First-principles data

| crystal | symmetry | theory | remark | V/N [A^3/atom] | lab value |
|---|---|---|---|---|---|
| Hf6Sn2Ge | P-62m | DFT-PBEsol | - | 20.7 | - |
| Cu2AgI4 | C2, monoclinic | SevenNet-l3i5 (machine-learned potential) | - | 34.1 | - |
| Cs2CaZn2Se4 | C2/m | DFT-r2SCAN | - | 29.9 | - |
| InMn7Ti | Imm2, orthorhombic | DFT-PBEsol | doubtful | 12.2 | - |
| Co3RuAg6Cu6 | Pm | MACE-MPA-0 (machine-learned potential) | - | 14.4 | - |
| Ge2ZnO2Br2 | P-1, triclinic | r2SCAN+rVV10 | - | 18.7 | - |
| Ba2AgSn2 | C2/m | DFT-r2SCAN | doubtful: this method may have relaxed the cell to another structure than the given one | 35.2 | - |
| NiMg2S3O | Amm2, orthorhombic | DFT-PBEsol | - | 15.8 | - |
| Zr2HfAl4C6 | R-3m, rhombohedral | DFT-r2SCAN | - | 12.1 | - |
| TlGaSe2 | I4/mcm | DFT-PBEsol | - | 25.3 | volume = 26.01 Å³/atom (diffraction) |
| In2YRbI6 | R3, rhombohedral | MS-PBEl | - | 51.9 | - |
| NiHfGe2 | P2_1/m, monoclinic | DFT-PBEsol | - | 15.5 | - |
| K4Cd2PbSn | Amm2 | DFT-PBEsol | - | 36.9 | - |
| ZrSnSSe3 | Pmn21 | rev-vdW-DF2 | - | 25.6 | - |
| Al6Ag6YLa2 | Fmmm, orthorhombic | DFT-HSE06 | - | 21.2 | - |
| rock-salt InAs | Fm-3m | MACE-MPA-0 (machine-learned potential) | - | 23.4 | InAs (F-43m): volume = 27.79 Å³/atom (diffraction) |